compound; space group; theory; B0 [GPa]; measured
rhombohedral Ti3Cu3S8; R-3m, #166; GGA-PBEsol; 101; -
orthorhombic TaNb2Si6; C222, #21; GGA-PBEsol; 191; -
monoclinic YCuSTe; P21/c, #14; SevenNet-0+D3(BJ) (machine-learned potential); 75; -
orthorhombic Ta2Ru5Rh; Amm2, #38; MACE-MPA-0 (machine-learned potential); 299; -
orthorhombic Ti3FeRu5Si3; Imm2, #44; SevenNet-l3i5 (machine-learned potential); 260; -
tetragonal Mg2AgAlS4; I-42m, #121; MACE-MPA-0 (machine-learned potential); 58; -
MgAgInSe3; Cm; GGA-PBEsol; 51; -
monoclinic Sb2SeTe2; P2/m, #10; rev-vdW-DF2; 29; Sb2SeTe2 (R-3m): bulk modulus = 44 GPa (powder, high-pressure X-ray diffraction)
rhombohedral VTa2NbC4; R-3m, #166; GGA-PBEsol; 328; -
orthorhombic Sr3RuO5; Immm, #71; SevenNet-0 (machine-learned potential); 119; -
tetragonal CaPdGa2Ge; I4mm, #107; MACE-MPA-0 (machine-learned potential); 58; -
tetragonal YScGa; P4/nmm, #129; PET-MAD-S 1.6 (machine-learned potential); 69; -
tetragonal MgLaIrGe2; I-4m2, #119; GGA-PBEsol; 110; -
orthorhombic CaPdO3; Cmcm, #63; GGA-PBEsol; 156; -
trigonal magnesium orthogermanate; P-3m1, #164; HSE06 hybrid DFT; 118; Mg2GeO4 (Pnma): bulk modulus = 124.6 GPa (powder, synchrotron XRD in a diamond-anvil cell)
tetragonal CaLa2ThN4; I4/mmm, #139; PET-OMat-S (machine-learned potential); 122; -
cubic CoAl12; Im-3, #204; MACE-MPA-0 (machine-learned potential); 81; -
Co3PtNi3; P63/m; EAM (force field); 192; -
triclinic Li6TaNbO8; P-1, #2; MACE-MPA-0 (machine-learned potential); 97; -
tetragonal Mg2Rh3In; P4/mmm, #123; GGA-PBEsol; 142; -
Hf4CuZn; P4/mcc; GGA-PBEsol; 124; -
monoclinic MgZnGe3O8; Cm, #8; GGA-PBEsol; 156; -
orthorhombic ZrSeS; Imma, #74; GGA-PBEsol; 40; -
SrRhAs; P63/mmc; GGA-PBEsol; 81; -